| crystal | space group | case | functional | remark | result | experiment |
|---|---|---|---|---|---|---|
| tetragonal Ni5AlSe2 (nickel aluminum selenide) | I4/mmm, tetragonal | sheet, 1-layer slab | PET-OMat-S (machine-learned potential) | doubtful: it includes the strain energy of another functional's geometry | ΔEf -0.39 eV per atom | - |
| rhombohedral SrPuO4 (strontium plutonium oxide) | R-3m, rhombohedral | - | HSE06 hybrid DFT | doubtful: the cells may be in different spin or electronic states, so their differences needn't come from the stated change | N(E) within ~0.4 eV of EF 0.154 states/eV per atom; near-EF spin polarization 100 %; highest spin magnetic moment among all atomic sites 2.438 Bohr magnetons | - |
| cubic Co4InSe8 (cobalt indium selenide) | F-43m, cubic | - | HSE06 hybrid DFT | - | N(E) within ~0.4 eV of EF 0.329 states/eV per atom | - |
| monoclinic Bi2SSeI2 | Pm, monoclinic | - | TASK | - | electron band mass 0.36 m₀ | - |
| trigonal Ba5V5O14 (barium vanadium oxide) | P-3m1, trigonal | S atom occupying a vanadium lattice site (site 2 of 3), on 1 of 5 sublattice sites | r2SCAN meta-GGA | - | unit-cell parameter a 5.787 Å; lattice parameter c 12.81 Å; average bond length at the dopant site (6 nearest neighbors) 2.137 Å; atomic volume change ΔΩ/Ω0 6.969 % | - |
| chalcopyrite CdGeAs2 | - | Mg atom occupying a Cd lattice site, on 1 of 8 sublattice sites | GAM | - | calculated occupied-unoccupied gap 0.040 eV | - |
| B1 InAs | - | Zr atom occupying an In lattice site, on 1 of 16 sublattice sites | HSE06 hybrid DFT | - | N(E) within ~0.4 eV of EF 0.409 states/eV per atom | - |
| tetragonal Ti-Ta-Ru compound Ti4TaRu5 | P4/mmm, tetragonal | (110)-oriented surface, 4.3 Å thick layer | HSE06 hybrid DFT | doubtful: it includes the strain energy of another functional's geometry | surface energy per unit area 2.68 J/m² | - |
| orthorhombic Cu2SiS3 | Imm2, orthorhombic | - | r2SCAN meta-GGA | - | isotropic shear modulus μ (Hill approximation) 38.38 GPa; VRH-averaged elastic modulus E 100.7 GPa; Poisson's ratio (Hill) 0.311; longitudinal wave velocity of the polycrystalline aggregate 5.927 km s⁻¹; polycrystalline transverse sound velocity 3.102 km s⁻¹; Debye temperature ΘD from the average sound velocity 398.4 K | - |
| tetragonal Mg-Rh-Cu compound Mg5RhCu4 | P4/mmm, tetragonal | Li atom occupying a Mg lattice site (site 2 of 3), on 1 of 20 sublattice sites | HSE06 hybrid DFT | - | N(E) within ~0.4 eV of EF 0.255 states/eV per atom | - |
| orthorhombic ZrTaN3 (zirconium tantalum nitride) | Pnma, orthorhombic | - | r2SCAN meta-GGA | - | calculated E_gap 0.16 eV | - |
| RhSn4 | I41/acd | (110) surface, 6.6 Å film | r2SCAN meta-GGA | - | WF 4.43 eV | - |
| tetragonal Cu2BeGeSe4 | I-42m, tetragonal | P atom occupying a Se lattice site, on 1 of 16 sublattice sites | r2SCAN meta-GGA | - | unit-cell parameter a 5.350 Å; lattice parameter c 11.24 Å; average bond length at the dopant site (4 nearest neighbors) 2.220 Å; atomic volume change ΔΩ/Ω0 -0.967 % | - |
| cubic La4Po3Te | Pm-3m, cubic | - | BEEF-vdW | - | N(E) within ~0.4 eV of EF 1.041 states/eV per atom; ΔH_mix relative to LaPo (Fm-3m) and LaTe (Fm-3m) 6.115 meV per atom | - |
| trigonal GaBaGeH | P3m1, trigonal | (11-20)-oriented surface, 4.3 Å thick layer | HSE06 hybrid DFT | - | E_vac − E_CBM 2.71 eV | - |
| tetragonal TaWSi4 (tantalum tungsten silicide) | P4/mmm, tetragonal | - | MS0 | - | N(E) within ~0.2 eV of EF 0.210 states/eV per atom | - |
| rhombohedral Ti-Ru compound Ti4Ru | R-3m, rhombohedral | (11-20)-oriented surface, 6.6 Å thick layer | vdW-DF-cx | - | WF 4.41 eV | - |
| monoclinic MgCuInTe3 (magnesium copper indium telluride) | Cm, monoclinic | (010)-oriented surface, 4.4 Å thick layer | r2SCAN meta-GGA | - | E_vac − E_CBM 3.54 eV | - |
| AgCNS | Pnnm | Ge substituting for N, 1 in 8 | HSE06 hybrid DFT | - | substitution energy E_sub 3.27 eV | - |
| orthorhombic PbZrO3 (lead zirconium oxide) | Imma, orthorhombic | Nb atom occupying a Zr lattice site, on 1 of 6 sublattice sites | optB86b-vdW | doubtful: it includes the strain energy of another functional's geometry | substitution energy E_sub 3.26 eV | - |
| tetragonal Rh-Pt-Al compound Rh4PtAl5 | P4/mmm, tetragonal | neutral vacancy on the Al sublattice (site 2 of 3), 40 atoms per supercell | r2SCAN meta-GGA | - | N(E) within ~0.4 eV of EF 0.292 states/eV per atom | - |
| monoclinic ZnWO4 (zinc tungsten oxide) | P21/c, monoclinic | (001)-oriented surface, 5.1 Å thick layer | HISS | - | ionization potential (IP) 8.96 eV | - |
| trigonal Nb3CrAl2C2 (niobium chromium aluminum carbide) | P3m1, trigonal | (11-20)-oriented surface, 6.1 Å thick layer | r2SCAN meta-GGA | doubtful | WF 3.66 eV | - |
| tetragonal Co-Pt-Al compound Co3Pt2Al | P4/mmm, tetragonal | (101)-oriented surface, 10.4 Å thick layer | DFT (PBEsol) | - | magnetic moment per atom 0.76 μB per atom | - |
| HfAu5Zn4 | P4/mmm | Hg substituting for Zn (site 1 of 2), 1 in 16 | MACE-MPA-0 (machine-learned potential) | - | substitution energy E_sub 0.78 eV | - |
| monoclinic W3P (tungsten phosphide) | C2, monoclinic | As atom occupying a P lattice site, on 1 of 8 sublattice sites | r2SCAN+SOC | doubtful: it includes the strain energy of another functional's geometry | substitution energy E_sub 1.62 eV | - |
| Ba2AgO4 | I4/mmm | (100) surface, 10.3 Å film | MACE-MPA-0 (machine-learned potential) | - | surface energy per unit area 0.76 J/m² | - |
| CaRu6P4 | P-6m2 | neutral Ru vacancy (4-fold site), 33-atom cell | DFT (PBEsol) | doubtful: the average over energy may be far from the value at the Fermi level itself, and can even change the other way | N(E) within ~0.4 eV of EF 0.571 states/eV per atom | - |
| Föppl-structure LiO | - | Hf atom occupying a Li lattice site (site 2 of 2), on 1 of 16 sublattice sites | r2SCAN meta-GGA | - | calculated largest Eg near the Fermi energy 2.351 eV; calculated occupied-unoccupied gap 0.145 eV | undoped LiO (P63/mmc): optical gap = 3.0 eV (powder, 295 K, UV/Vis diffuse reflectance) |
| tetragonal Ir-Al compound IrAl3 | P42/mnm, tetragonal | (100)-oriented surface, 13.1 Å thick layer | DFT (PBEsol) | - | N(E) within ~0.2 eV of EF 0.372 states/eV per atom | - |
| tetragonal Ta-Nb compound Ta2Nb | I4/mmm, tetragonal | (100)-oriented surface, 9.8 Å thick layer | HSE06 hybrid DFT | doubtful: it includes the strain energy of another functional's geometry | surface energy per unit area 2.51 J/m² | - |
| Fe2Te | P-3m1 | In substituting for Fe (10-fold site), 1 in 16 | HSE06+D3(BJ) | - | substitution energy E_sub 0.86 eV | - |